First-principles data

When Tl$_2$Ga$_2$SeTe$_3$ (space group Cmmm, no. 65) is calculated with HSE06@PBE, the computed band-gap energy is 0.93 eV.

When MgCd$_2$ZnSe$_4$ (space group R3m, no. 160) is calculated with DFT-LDA (remark: doubtful: the cell isn't fully relaxed), the E$_{form}$ is -0.71 eV per atom.

We ran r²SCAN+D3(BJ) on ordered AlTe$_{0.5}$Se$_{0.5}$ (space group R3m, no. 160) and found that its volume per atom is 28.0 Å³/atom.

When Mn$_2$PBr (space group Cm, no. 8) (under uniaxial strain of +1% in the [100] direction) is calculated with r2SCAN meta-GGA, the magnetization M is 0.00 μ_B/atom.

When HfWCoSi$_2$ (space group I$\bar{4}$m2, no. 119) is calculated with DFT (PBEsol), the E$_{form}$ is -0.35 eV per atom.

When Al2NP (space group P3m1) is calculated with PBE+D3(BJ) (remark: doubtful: it includes the strain energy of another functional's geometry), the E$_{form}$ is -0.69 eV per atom.

When ZrSi5C3Ge3 (space group Pm) is calculated with PET-OMat-S (machine-learned potential) (remark: without LO-TO splitting), the maximum zone-center phonon frequency (no LO-TO splitting) is 812 cm-1.

We ran DFT (PBE) on MnS (space group Fm$\bar{3}$m, no. 225) and found that its magnetization M is 2.23 μ_B/atom.

We ran DFT (PBE) on AlGaCO (space group R3m) (at 10 GPa) and found that its lowest zone-center optical phonon frequency (negative if imaginary) is 145.0 cm-1.

When NbSiC2 (space group P3m1) is calculated with r2SCAN meta-GGA, the density of states N(E) averaged over approximately E$_F$ ± 0.2 eV is 0.210 states/eV per atom, the VRH shear modulus G is 83.87 GPa, the Hill-averaged Young's modulus is 221.4 GPa, the elastic stiffness coefficient c$_{11}$ is 363.7 GPa, the elastic stiffness coefficient c$_{12}$ is 105.5 GPa and the elastic stiffness coefficient c$_{13}$ is 127.3 GPa.

When WSSe (space group R3m, no. 160) (P = 2 GPa) is calculated with GW (G0W0 from PBE), the computed band-gap energy is 1.04 eV. In experiments on WSSe (R3m), the optical gap is 1.77 eV (film, 1 layer, 295 K, micro-photoluminescence peak).

When alpha-cristobalite SiO$_2$ (under biaxial strain of +1.2% in the (001) plane) is calculated with PET-MAD-S 1.6+D3(BJ) (machine-learned potential), the strain energy E$_s$ is 0.753 meV/atom and the average in-plane stress (σ$_{xx}$ + σ$_{yy}$)/2 (tensile > 0) is 0.708 GPa.

We ran DFT-LDA on MnFeGe2 (space group P21) (-1.6% uniaxial strain along [100]) and found that its magnetization M is 0.73 μ_B/atom.

When Sc$_2$GeSnO$_7$ (space group Cm, no. 8) is calculated with r2SCAN meta-GGA, the E$_{form}$ is -2.72 eV per atom.

When HfNb2CN2 (space group I4mm) is calculated with vdW-DF-cx (remark: doubtful: it includes the strain energy of another functional's geometry), the E$_{form}$ is -1.45 eV per atom.

We ran r2SCAN meta-GGA on Pb$_2$SbVO$_6$ (space group Amm2, no. 38) and found that its E$_{form}$ is -1.72 eV per atom.

When cubic GeSe is calculated with WC, the E$_{form}$ is -0.29 eV per atom. In experiments on GeSe (Pnma), the formation enthalpy is -50.3 kJ/mol, or -0.26066 eV/atom (298.15 K).

When BaSr$_2$Ti$_3$O$_9$ (space group P$\bar{3}$m1, no. 164) is calculated with mBJ, the effective mass of electrons is 0.80 m_0.

We ran DFT (PBEsol) on ordered Zr$_{0.25}$Ti$_{0.75}$N (space group C2/m, no. 12) and found that its unit cell dimension a is 10.07 Å, its b-axis length is 3.038 Å, its unit-cell edge length c is 5.288 Å, its mass density is 6.062 g/cc, its average nearest-neighbor distance ⟨d$_{NN}$⟩ is 2.096 Å and its lattice parameter β (conventional cell) is 99.97 degrees.

We ran r2SCAN meta-GGA on ordered Sn$_{0.125}$Si$_{0.875}$ (space group I$\bar{4}$2m, no. 121) (using the GeSi$_7$ cell parameters) and found that its computed band-gap energy is 0.52 eV.

When SnSi$_5$C$_4$Ge$_2$ (space group P3m1, no. 156) is calculated with GFN1-xTB (tight binding), the volume per atom is 15.1 Å³/atom.

We ran DFT (PBE) on HgZnS2 (space group P3m1) (+0.8% uniaxial strain along [0001]) and found that its lowest zone-center optical phonon frequency (negative if imaginary) is 39.83 cm-1.

We ran DFT (PBE) on NaSb2 (space group C2/m) and found that its volume per atom is 33.4 Å³/atom.

We ran DFT (PBEsol) on ordered Ni$_3$Ga$_{0.5}$Al$_{0.5}$ (space group P4/mmm, no. 123) (P = 1.5 GPa) and found that its volume per atom is 10.9 Å³/atom.